* rhombohedral In1 O4 Sc1 Zn1 [R3m, no. 160]: DFT-LDA lattice constant a 3.371 Å, lattice constant c 26.10 Å, density 5.608 g/cm³, mean distance to the nearest neighbour 2.009 Å, shortest distance from Zn to its first shell of neighbours 1.947 Å, longest distance from Zn to its first shell of neighbours 2.013 Å
* tetragonal ordered Rb0.6Na0.4Br [I4/mmm, no. 139], under biaxial strain of +1.5% in the (001) plane: PET-MAD-S 1.6+D3(BJ) (machine-learned potential) energy relative to the unstrained cell 2.025 meV/atom, mean in-plane stress, positive in tension 0.592 GPa
* CdGeI4 [Pm]: PBE+D3(BJ) shortest distance from I to its first shell of neighbours 2.997 Å, longest distance from I to its first shell of neighbours 3.014 Å
* hexagonal Ag2 Cu1 Li1 Se2 [P-6m2, no. 187]: GGA-PBEsol volume 16.3 Å³ per atom
* Mo4S3Te5 [Pm], -1.5% biaxial strain in the (001) plane: PBE+D3(BJ) lattice constant a 5.989 Å, lattice constant b 3.287 Å, lattice constant c 13.07 Å, density 7.219 g/cm³, mean distance to the nearest neighbour 2.554 Å, shortest distance from Te to its first shell of neighbours 2.695 Å
* niobium: GGA-PBE density 8.542 g/cm³, mean distance to the nearest neighbour 2.863 Å, lattice constant a 3.306 Å, shortest distance from Nb to another atom 2.863 Å; vs expt.: density = 8.57 g/cm³ (at STP), a = 3.3 Å (body-centred cubic, 300 K, X-ray diffraction)
* rhombohedral gallium(III) sulfide [R-3c, no. 167], under biaxial strain of +3.6% in the (0001) plane: CHGNet 0.3.0 (machine-learned potential) lowest optical phonon at the zone centre (negative if imaginary) 36.02 cm⁻¹
* monoclinic Ge2 Nb1 Si2 W1 [Cm, no. 8], under biaxial strain of +2% in the (001) plane, other dimensions fixed: revPBE calculated band gap 0.00 eV
* trigonal As5 Ga1 In5 P1 [P3m1, no. 156]: rev-vdW-DF2 calculated band gap 0.00 eV
* NaPdCdGa2 [P4/nmm]: GGA-PBEsol (remark: doubtful) density of states within about 0.2 eV of the Fermi level 0.325 states/eV per atom
* rhombohedral H6 Zn1 Zr1 [R-3m, no. 166]: PET-OMAD-S (machine-learned potential) volume 6.6 Å³ per atom
* L12 TiZn3: rSCAN density of states within about 0.2 eV of the Fermi level 0.770 states/eV per atom, mean Fermi velocity 3.726 10⁵ m/s